Computed values

compound & space group & case & functional & remark & result & experimental value \\
\hline
CrTi$_2$ & Cmcm, #63 & - & r2SCAN & - & enthalpy of formation 0.16 eV per atom & - \\
RhIrMoW & Pmmm, #47 & - & HSE06 & - & DOS within ~0.2 eV of E$_F$ 0.363 states/eV per atom; average Fermi velocity 8.848 10⁵ m/s & - \\
orthorhombic SiS$_2$ & Ibam, #72 & uniaxially strained by +1.5% along [100] & HSE06+D3 & - & maximum first-shell bond length around silicon 2.126 Å & - \\
Zr3TiBi2Sb2 & P3m1 & - & HSE06 & - & theoretical bandgap 0.00 eV & - \\
La2AuAl7 & P-4m2 & - & OFR2 & - & DOS within ~0.2 eV of E$_F$ 0.283 states/eV per atom & - \\
CrLi$_2$OF$_5$ & Cm, #8 & - & PET-OMat-S (machine-learned potential) & - & atomic volume 11.8 Å^3/atom & - \\
In$_6$P$_3$AsSb$_2$ & P3m1, #156 & uniaxially strained by -1.5% along [1$\bar{1}$00] & r2SCAN & - & average Poisson strain 0.436 % & - \\
wurtzite MgSe & - & +1.2% equibiaxial strain in (10$\bar{1}$0) & GW (G₀W₀@r²SCAN) & - & theoretical lowest direct band-gap energy E$_{dir}$ 4.444 eV & unstrained MgSe (zinc blende, F-43m): band gap = 4.05 eV (300 K) \\
SnPb$_2$STe$_2$ & P$\bar{3}$m1, #164 & - & r2SCAN & - & electron band mass 0.15 m_0 & - \\
NaRb$_2$CsF$_4$ & Imm2, #44 & - & r2SCAN & without LO-TO splitting & top zone-centre optical mode 322 1/cm & - \\
PbAg$_2$SrS$_4$ & I222, #23 & at the lattice parameters of SrAg$_2$GeS$_4$ & r2SCAN & without LO-TO splitting & top zone-centre optical mode 341 1/cm & - \\
PbSr$_2$O$_4$ & I4/mmm, #139 & - & PBEsol+D3(BJ) & - & theoretical bandgap 1.55 eV & PbSr2O4 (orthorhombic Pbam): band gap = 1.75 eV (powder, 300 K, UV-Vis diffuse reflectance) \\
Mg2HgGe & Fm-3m & - & vdW-DF2 & - & bulk modulus K 41 GPa & - \\
baddeleyite-type TaNO & - & +0.8% equibiaxial strain in (010) & r2SCAN & - & maximum first-shell bond length around oxygen 2.168 Å; ε$_⊥$ (normal to the (010) plane) -0.545 % & - \\
YAgTe2 & P-3m1 & - & LDA & - & theoretical lowest direct band-gap energy E$_{dir}$ 1.067 eV & - \\
n = 2 Ruddlesden–Popper Hf$_2$Ba$_3$S$_7$ & - & - & optB88-vdW & - & theoretical lowest direct band-gap energy E$_{dir}$ 1.165 eV & - \\
Ga$_6$N$_5$As & P31m, #157 & - & PBEsol & - & transverse acoustic velocity v$_T$ in polycrystalline form 3.775 km/s; θ$_D$ from elastic constants 533.9 K & - \\
BaTiAs2 & P63/mmc & +2.4% biaxial strain in the (0001) plane & SevenNet-0 (machine-learned potential) & - & lowest optical phonon frequency at Γ (imaginary shown as negative) 50.51 1/cm & - \\
Fr6Se2IBr & P-6m2 & - & PET-MAD-S 1.6 (machine-learned potential) & without LO-TO splitting & top zone-centre optical mode 155 1/cm & - \\
TaC & P-62m & - & HSE06 & - & theoretical bandgap 0.00 eV & - \\
Ir$_2$Rh & P$\bar{3}$m1, #164 & - & r²SCAN+rVV10 & - & DOS within ~0.2 eV of E$_F$ 0.938 states/eV per atom; average Fermi velocity 6.557 10⁵ m/s & - \\
Ti$_6$BSb$_2$ & P$\bar{6}$2m, #189 & - & r2SCAN & - & atomic volume 16.7 Å^3/atom & - \\
Nb6AlBi & Pm-3 & on the lattice of Nb6InBi & MACE-MPA-0 (machine-learned potential) & - & lowest optical phonon frequency at Γ (imaginary shown as negative) 93.17 1/cm & - \\
ordered Sn$_{0.5}$Ge$_{0.5}$ & R$\bar{3}$m, #166 & pressurized to 2 GPa & r2SCAN & - & atomic volume 28.1 Å^3/atom & - \\
Al$_5$Hf & Cmmm, #65 & uniaxially strained by -1% along [001] & r2SCAN & - & atomic volume 16.6 Å^3/atom & - \\
ThSi2-type YSi$_2$ & I4$_1$/amd, #141 & uniaxially strained by -1.5% along [100] & r2SCAN & - & DOS within ~0.2 eV of E$_F$ 0.384 states/eV per atom; total energy per atom referenced to zero strain 0.429 meV atom⁻¹; uniaxial stress (+ tensile, − compressive) -0.493 GPa & - \\
SnGaMn & I4mm, #107 & +0.5% equibiaxial strain in (001) & mBEEF & - & theoretical bandgap 0.00 eV & - \\
Pd$_5$Os & Cmmm, #65 & - & MACE-MPA-0 (machine-learned potential) & - & shear modulus (VRH average) 71.99 GPa; E$_{Hill}$ 190.8 GPa; Hill-averaged Poisson ratio 0.325; aggregate compressional wave velocity V$_P$ 4.579 km/s; transverse acoustic velocity v$_T$ in polycrystalline form 2.331 km/s; θ$_D$ from elastic constants 314.7 K & - \\
Cd$_2$Pb$_2$S$_3$Te & Pm, #6 & uniaxially strained by +4.5% along [010] & r2SCAN & - & lattice parameter a 7.320 Å; unit-cell parameter b 4.492 Å; c lattice constant 7.503 Å; ρ 5.814 g/cm^3; nearest-neighbor distance averaged over all atoms 2.630 Å; shortest Pb–neighbor distance in the first coordination shell 2.765 Å & - \\
BaMg2Ge2 & Fmmm & - & WC & - & DOS within ~0.4 eV of E$_F$ 0.359 states/eV per atom & - \\
In2GaP2As & I-4m2 & - & PET-MAD-S 1.6+D3(BJ) (machine-learned potential) & - & atomic volume 24.3 Å^3/atom & - \\
CsKBr2 & R-3m & at 1 GPa & PBEsol & - & atomic volume 38.1 Å^3/atom & - \\